Calculated properties

Task: estimate the PBE+D3(BJ) result for ordered ZnS0.6Te0.4 (C2) (uniaxially strained by +3% along [010], zero transverse strain).
Answer: theoretical band gap 1.38 eV

Task: estimate the GGA-PBEsol result for ordered Cd0.2Zn0.8S (R3m) (uniaxially strained by +2% along [0001], zero transverse strain).
Answer: direction-averaged hole mass mh (harmonic mean) 0.507 m_e, strain energy Es 3.123 meV/atom and uniaxial stress σ (positive in tension) 2.722 GPa

Q: What does MACE-MPA-0+D3(BJ) (machine-learned potential) give for Hf1 S2 Se2 Zr1 (P-3m1) (+1% [1-100] uniaxial strain)?
A: The lowest q = 0 optical phonon frequency ν_opt (minus sign if imaginary) is 22.40 cm^-1.

Task: estimate the GGA-PBEsol result for Li2 Nb1 O6 Ta1 (R3) (+3.6% [0001]/[1-100] shear strain) (remark: doubtful).
Answer: electron effective mass m* 2.97 m_e

Q: What does DFT-LDA give for B2 TiRu (Pm-3m) (at a pressure of 6 GPa) (remark: without LO-TO splitting)?
A: The top zone-centre optical mode is 246 cm^-1.

Q: What does GGA-PBEsol give for InGaTe2 (Pmn21)?
A: The theoretical band gap is 0.00 eV.

Q: What does GGA-PBE give for gallium antimonide (GaSb) (lattice parameters set to GaBi values)?
A: The average nearest-neighbour interatomic distance is 2.789 Å and the average nearest-neighbor distance at the 4-coordinate Sb site is 2.789 Å.

Task: estimate the PET-OMAD-S (machine-learned potential) result for Cd3 Se3 Sn1 Te1 (P4mm) (remark: doubtful: it includes the strain energy of another functional's geometry).
Answer: heat of formation -0.40 eV per atom

Q: What does GGA-PBE give for shandite-type Co3Sn2S2 (-0.5% biaxial strain parallel to (0001))?
A: The strain perpendicular to the (0001) plane is 0.300 %.

Q: What does GGA-PBE give for Ga1 Na1 S2 (I-42d) (remark: doubtful: it includes the strain energy of another functional's geometry)?
A: The heat of formation is -1.00 eV per atom.

Task: estimate the r²SCAN result for lithium thiophosphate (Li3PS4) (I-42m) (at a pressure of 5 GPa).
Answer: lowest q = 0 optical phonon frequency ν_opt (minus sign if imaginary) 94.17 cm^-1

Experiment gives Cu (Fm-3m) a C44 of 75.3 GPa, a Poisson's ratio of 0.35 (annealed), a longitudinal speed of sound of 4.76 km/s (293 K, ultrasonic), a transverse speed of sound of 2.325 km/s (polycrystal, 295 K) and a Debye temperature of 345 K (calorimetric).
Q: What does r²SCAN give for copper (Cu)?
A: The elastic stiffness constant C44 is 91.27 GPa, the Poisson's ratio νH in the Hill approximation is 0.341, the longitudinal sound speed in the polycrystalline material is 5.077 km s⁻¹, the polycrystalline shear wave velocity is 2.492 km s⁻¹ and the θD from the mean sound velocity is 369.3 K.

Q: What does DFT-LDA give for ordered Ta0.5Nb0.5As (Imm2)?
A: The atomic volume is 16.8 Å³/atom.

In the lab, unstrained Ba2YNbO6 (Fm-3m) shows a highest zone-centre phonon of 806 cm⁻¹ (powder, Raman).
Task: estimate the GGA-PBE result for Ba2YNbO6 (Fm-3m) (on the lattice of Ba2ScNbO6) (remark: without LO-TO splitting).
Answer: top zone-centre optical mode 862 cm^-1

Task: estimate the r²SCAN result for Co1 Fe3 Ni5 Pt3 (Pmm2) (-2.25% biaxial strain parallel to (001)).
Answer: theoretical band gap 0.00 eV

Q: What does PET-MAD-S 1.6+D3(BJ) (machine-learned potential) give for B2 N1 P1 (P-6m2)?
A: The atomic volume is 12.5 Å³/atom.

Task: estimate the PET-OMAD-S (machine-learned potential) result for ordered AlP0.8As0.2 (I-4) (-2% biaxial strain parallel to (001)).
Answer: strain energy Es 5.994 meV/atom and mean in-plane normal stress in the tension-positive convention -2.375 GPa

Task: estimate the r²SCAN result for C3 Mo1 Ta1 W1 (R3) (remark: doubtful: it includes the strain energy of another functional's geometry).
Answer: heat of formation -0.23 eV per atom

Task: estimate the revPBE result for Au2 Cu1 Pd3 Sn6 (P-3m1).
Answer: heat of formation -0.25 eV per atom

Q: What does PET-OMAD-S (machine-learned potential) give for ordered Zr0.5Ti0.5N (C2/m)?
A: The heat of formation is -1.91 eV per atom.

Task: estimate the optB86b-vdW result for an atomically thin sheet of Hf1 Se4 Sn1 (uniaxial strain of -2% parallel to the shortest primitive vector).
Answer: N(E) within ~0.2 eV of EF 0.185 states/eV per atom

Task: estimate the GGA-PBE result for Fe2Ni2SiP (Pmc21).
Answer: largest single-site spin moment (m_max) 1.490 μB

Task: estimate the optB88-vdW result for Pt3 Se5 Te1 (Cm) (-0.8% biaxial strain parallel to (010)).
Answer: N(E) within ~0.2 eV of EF 0.260 states/eV per atom

Task: estimate the GFN1-xTB (tight binding) result for Ag1 Br4 Cu3 (P-43m).
Answer: atomic volume 26.1 Å³/atom

Q: What does GGA-PBE give for C2 Mo1 Si1 (P3m1)?
A: The heat of formation is 0.19 eV per atom.

Q: What does revTPSS give for ZrTaC2 (R-3m) (+3% shear strain between [1-100] and [0001])?
A: The N(E) within ~0.2 eV of EF is 0.283 states/eV per atom, the average electron speed at the Fermi level is 7.224 10⁵ m/s, the strain energy Es is 8.108 meV/atom and the τ is 7.211 GPa.

Task: estimate the HSE result for LiAsF6 (R-3).
Answer: theoretical lowest direct bandgap 7.561 eV

Q: What does GGA-PBE give for RuCo3Si4 (R3) (-1% biaxial strain in the (0001) plane)?
A: The cell length a is 6.318 Å, the lattice parameter c is 7.934 Å, the ρ_calc is 7.087 g/cm3, the average nearest-neighbour interatomic distance is 2.321 Å, the minimum first-shell distance around Co is 2.312 Å and the largest Co–ligand distance in the first coordination shell is 2.838 Å.

Q: What does PET-MAD-S 1.6 (machine-learned potential) give for WC-type tantalum carbide?
A: The lowest q = 0 optical phonon frequency ν_opt (minus sign if imaginary) is 429.8 cm^-1.

Experimentally, C (Fd-3m) has a smallest direct gap of 7.4 eV (diamond, 300 K).
Task: estimate the GW (G₀W₀@PBE) result for diamond (carbon).
Answer: theoretical lowest direct bandgap 7.437 eV

Q: What does r²SCAN give for Pb1 Se1 Sn1 Te1 (P4/mmm)?
A: The ρ_calc is 7.073 g/cm3, the average nearest-neighbour interatomic distance is 3.138 Å, the cell length a is 4.463 Å, the lattice parameter c is 6.276 Å and the average nearest-neighbor distance at the 6-coordinate Pb site is 3.150 Å.

Task: estimate the PBE0@PBE result for Mg1 Sr1 Te4 (P21/c).
Answer: theoretical band gap 2.70 eV